Computed values

Formula	Symmetry	Case	lab value	Theory	Remark	Result
tetragonal hafnium ruthenium germanide HfRu₂Ge	P4/mmm, no. 123	-	-	r2SCAN	-	E_f -0.65 eV per atom
SnTe	R-3m	+1.5% biaxial strain in the (0001) plane	unstrained SnTe (Fm-3m): volume 31.55 Å³/atom (diffraction)	r2SCAN+rVV10	-	average volume per atom 33.9 A^3/atom
cubic La-Y-Pd-Zn compound LaYPdZn	F4̄3m, no. 216	-	-	PET-MAD-S 1.6 (machine-learned potential)	-	average volume per atom 23.5 A^3/atom
tetragonal yttrium cobalt germanide YCoGe	P4/nmm, no. 129	-	-	PBEsol+DMFT	-	max. long-lived d moment (PM state) 0.303 μB; highest instantaneous on-site magnetic moment of the d electrons 1.447 μB; quasiparticle mass enhancement 1.316
tetragonal CuAlCl₄ (cuprous aluminum tetrachloride)	I4̄, no. 82	-	-	r2SCAN	without LO-TO splitting	highest phonon wavenumber at q = 0 (without LO–TO splitting) 478 1/cm
trigonal tantalum cobalt arsenide TaCo₂As₂	P3̄m1, no. 164	-	-	LDA	-	calculated band gap 0.00 eV
trigonal rubidium zinc indium bromide RbZnInBr₆	P312, no. 149	-	-	r2SCAN+D3(BJ)-ATM	-	me* 0.60 mₑ
trigonal SnSbAsO₆	P312, no. 149	-	-	SOGGA	-	Debye temperature ΘD from the average sound velocity 405.4 K
tetragonal Cu₂HOCl	P4mm, no. 99	-	-	evGW0@r2SCAN	-	calculated band gap 1.60 eV
rhombohedral magnesium indium gallium oxide Mg₂In₃GaO₈	R3̄m, no. 166	under biaxial strain of -1.2% in the (112̄0) plane	-	HSEsol+SOC	-	calculated band gap 3.60 eV
ZnGa3	P-6m2	on the lattice of ZnAl3	-	HSE06	-	average DOS within approximately ±0.2 eV of the Fermi level 0.333 states/eV per atom; avg. Fermi velocity vF 11.14 10⁵ m/s
tetragonal K₂WOCl₅	I4mm, no. 107	-	-	HSE06	-	average volume per atom 26.6 A^3/atom
trigonal WTaS₃Se	P3m1, no. 156	-	-	LDA	-	calculated band gap 0.00 eV
tetragonal In-Hf-Ir compound InHfIr₂	I4/mmm, no. 139	-	-	optPBE-vdW	-	calculated band gap 0.00 eV
orthorhombic barium strontium lead oxide BaSrPb₂O₆	Imm2, no. 44	-	-	HSE06	-	lowest zone-center optical phonon frequency (negative if imaginary) -50.55 1/cm
tetragonal Nb-Al compound Nb₂Al	I4/mmm, no. 139	-	-	HSEsol+SOC	without LO-TO splitting	highest phonon wavenumber at q = 0 (without LO–TO splitting) 312 1/cm
hexagonal Ba₃B₂Sn₃O₁₂	P6̄2m, no. 189	-	-	PBEsol	-	lowest zone-center optical phonon frequency (negative if imaginary) 55.00 1/cm; relative permittivity εr (electronic contribution, averaged over directions) 3.925; long-wavelength refractive index n∞ averaged over polarisation directions 1.981; signed birefringence (nε − nω) -0.019
rhombohedral beryllium cadmium mercury sulfide BeCdHg₃S₅	R3m, no. 160	-	-	HSE06	-	density 6.259 g/cm^3; mean nearest-neighbor separation 2.404 Å; unit-cell edge length a 4.023 Å; length of lattice vector c 50.16 Å; mean Be-site bond distance (CN = 4) 2.304 Å
In3GaAlAs2Sb3	Cm	-	-	r2SCAN	-	E_f -0.30 eV per atom
orthorhombic BeCdSSe	Pmm2, no. 25	-	-	HSE06	-	calculated band gap 2.54 eV
EuGe2-type barium disilicide	-	under biaxial strain of -2.25% in the (112̄0) plane	-	r2SCAN	doubtful: two programs disagree under PBEsol	ρ(300 K) 28.7 μΩ-cm
Ba2HfTiRh2Sb4	C222	-	-	PET-OMAD-S (machine-learned potential)	-	Voigt–Reuss–Hill shear modulus 16.63 GPa; Hill Young's modulus EH 45.70 GPa; Poisson's ratio νH in the Hill approximation 0.374; speed of sound (longitudinal, polycrystalline) 3.270 km/s; speed of sound (shear waves, polycrystal) 1.466 km/s; Debye temperature ΘD from the average sound velocity 167.0 K
monoclinic Si₂S₃O	C2, no. 5	under biaxial strain of +1% in the (010) plane	-	HSE06	without LO-TO splitting	highest phonon wavenumber at q = 0 (without LO–TO splitting) 971 1/cm
rhombohedral BaPbF₆ (barium hexafluoroplumbate)	R3̄m, no. 166	-	volume 15.08 Å³/atom (diffraction)	r2SCAN	-	average volume per atom 15.9 A^3/atom
orthorhombic Cd₇S₄Te₂Se	Imm2, no. 44	-	-	HSE06	-	density 5.197 g/cm^3; mean nearest-neighbor separation 2.601 Å; unit-cell edge length a 4.324 Å; b 30.27 Å; length of lattice vector c 6.099 Å; mean Se–neighbor distance (4 nearest neighbors) 2.653 Å
monoclinic MoAs₂ (molybdenum diarsenide)	C2/m, no. 12	starting from the C2 structure	MoAs2 (C2): volume 16.77 Å³/atom (diffraction)	PET-OMAD-S (machine-learned potential)	-	average volume per atom 16.5 A^3/atom
cubic Zr-Ir-Zn-In compound ZrIrZnIn	F4̄3m, no. 216	[110] axis strained uniaxially by +2%	-	r2SCAN	-	density 11.07 g/cm^3; mean nearest-neighbor separation 2.818 Å; shortest In–neighbor distance in the first coordination shell 2.818 Å; longest In–X distance (X = first-shell neighbor) 2.838 Å; mean ε_trans -0.814 %
orthorhombic Nb (niobium)	Fddd, no. 70	under biaxial strain of +1.5% in the (010) plane	-	GFN1-xTB (tight binding)	-	lowest zone-center optical phonon frequency (negative if imaginary) 43.15 1/cm
Cu2ZnSiS4	Pc	+1% uniaxial strain along [100]	unstrained Cu2ZnSiS4 (Pmn21): volume 18.26 Å³/atom (296 K, diffraction)	HSE06	-	average volume per atom 18.5 A^3/atom
hexagonal Al-Cu compound AlCu	P6/mmm, no. 191	[11̄00] axis strained uniaxially by -1.2%	-	r2SCAN	doubtful: the k-mesh, or the interpolation on it, may be too coarse	length of lattice vector c 4.144 Å
tetragonal LaRu₂GeAs	I4mm, no. 107	-	-	r2SCAN	-	phonon contribution to the basal-plane electrical resistivity at 300 K 45.62 μΩ-cm; ρph(300 K) along c 15.17 μΩ-cm; λep 0.352; electron mean free path at 300 K 6.836 nm
O1-nickel dioxide	-	[112̄0], [0001] shear strain component = +1.5%	-	LDA+U	doubtful: it relaxed to a cell whose proportions differ from the given one's by over 8%; without LO-TO splitting	highest phonon wavenumber at q = 0 (without LO–TO splitting) 696 1/cm